First-principles data

| crystal | space group | method | computed direct gap Eg^dir [eV] | lab value |
|---|---|---|---|---|
| PdSeS | P21 | HSE | 1.49 | PdSeS (alloy, Pbca): band gap 0.65 eV |